Calculated properties

In the lab, InAs (F-43m) shows a Poisson's ratio of 0.282 (isotropic average of measured elastic constants), a longitudinal speed of sound of 4.28 km/s and a transverse speed of sound of 2.35 km/s. In the lab, InAs (sphalerite, F-43m) shows a microindentation hardness of 330 kgf/mm². In the lab, InAs (zincblende, F-43m) shows a Debye temperature of 250.9 K (0 K, calorimetric). Calculations on 2H-indium monoarsenide with GFN1-xTB (tight binding) yield a second-order elastic constant C44 of 11.22 GPa, a Poisson's ratio (Hill) of 0.373, a Vickers hardness predicted by an empirical model of 2.213 GPa, a polycrystalline longitudinal sound velocity of 3.599 km/s, a shear sound speed (polycrystalline) of 1.617 km/s and a Debye temperature from elastic constants of 178.6 K.
Calculations on ordered Ge₁.₅Si₁.₅N₄ (P6̄, No. 174) (under uniaxial strain of +3% in the [0001] direction, other dimensions fixed) with PBE+D3(BJ) yield an average electron effective mass of 0.39 m0.
Calculations on KCaZrTaO₆ (F4̄3m, No. 216) (pressurized to 6 GPa) with SevenNet-l3i5 (machine-learned potential) yield an atomic volume of 13 Å³/atom.
Calculations on HfTi₂TaSi₈ (Pm, No. 6) with SCAN (remark: doubtful: it includes the strain energy of another functional's geometry) yield a formation energy from the elements of -0.4 eV/atom.
With rev-vdW-DF2, we obtain for orthorhombic SiSe2 (Ibam) (+1.5% biaxial strain in the (001) plane, other dimensions held) a lowest zone-centre optic mode frequency (negative when imaginary) of 48.60 cm⁻¹.
With DFT-HSE06, we obtain for TiCu₃O₄ (P2/m, No. 10) (pressurized to 1.5 GPa) a magnetic moment of 0.1 μB per atom.
Calculations on HfZrCrN₃ (I4mm, No. 107) with WC yield a magnetic moment of 0.5 μB per atom.
With DFT-r2SCAN, we obtain for Ge₃Sc₂Se₃Te₃ (C2/m, No. 12) (pressurized to 1.5 GPa) an average electron effective mass of 0.56 m0.
Calculations on a 2D sheet of corrosive sublimate with DFT (LDA) yield a formation energy from the elements of -0.9 eV/atom.
As measured, unstrained Ag (Fm-3m) has a volume of 17.06 Å³/atom (diffraction). Calculations on metallic silver (R3̄m, No. 166) (ε_[11̄00] = +3%, uniaxial) with EAM (force field) yield an atomic volume of 17 Å³/atom.
Calculations on a sheet of VPtSe4 with DFT-PBEsol (remark: doubtful) yield a DOS within ~0.2 eV of EF of 0.372 states/eV per atom and a degree of spin polarisation around EF of 63.66 %.
Calculations on α-quartz silicon(IV) oxide (P3₂21, No. 154) with DFT-PBEsol (remark: doubtful) yield an orientationally averaged effective hole mass (harmonic average) of 3.293 m0.